DFT results

Crystal; Space group; System; expt.; Theory; Remark; Result
ZrTaNb6; Amm2; +2.4% shear strain between [001] and [010]; -; r²SCAN; -; "average nearest-neighbor distance 2.832 angstrom; minimum distance from Nb to its nearest neighbors 2.803 angstrom; maximum distance from Nb to its first-shell neighbors 3.573 angstrom"
TlInF6; R-3; using the InRhF6 cell parameters; -; N12-SX; -; computed electronic band gap 4.78 eV
Rb2SrF2I2; I4/mmm; on the lattice of Rb2CaF2I2; -; PBEsol; -; "average nearest-neighbor distance 2.838 angstrom; ⟨d⟩ from the Sr site to its 4 NNs 2.345 angstrom"
BaAuBi; P63/mmc; -; volume = 31.84 Å³/atom (diffraction); HSE06; -; average volume per atom 33.1 Å3/atom
Ga4Al3P6As; R3m; -; -; r²SCAN; -; E_f -0.60 eV/atom
AuNb6V; Amm2; -; -; PET-MAD-S 1.6 (machine-learned potential); without LO-TO splitting; highest optical phonon frequency at Γ 232 1/cm
W4VGe3; I4/mcm; -; -; v2-sregTM; -; computed electronic band gap 0.00 eV
Pt7Nb; Fm-3m; -; -; PBEsol; -; density of states within about 0.2 eV of the Fermi energy 1.003 states/eV per atom
Au2As2SeS; Pc; -; -; HSE06+D3(BJ); -; computed electronic band gap 0.82 eV
Ni10Pd4CoFe; C2/m; -; -; PBEsol+DMFT; -; "largest lasting magnetic moment of any d shell in the paramagnetic regime 2.524 μB; highest instantaneous on-site magnetic moment of the d electrons 2.757 μB"
ZnPbOTe; P63mc; -; -; LDA; -; computed electronic band gap 0.89 eV
Ag2V3TiZr6; I4mm; -; -; r²SCAN; doubtful; E_f -0.02 eV/atom
PdPt3Se8; R-3m; using the Pt3PdS8 cell parameters; -; HSE06+D3(BJ); -; density of states within about 0.4 eV of the Fermi energy 0.146 states/eV per atom
TaTl2RbSe4; I-42m; -; -; PBEsol; -; average volume per atom 31.3 Å3/atom
IrCoRuNb; F-43m; -; -; MS-PBEl; -; computed electronic band gap 0.00 eV
Al3B3Sb4As2; P3m1; -; -; SG4; -; average volume per atom 21.2 Å3/atom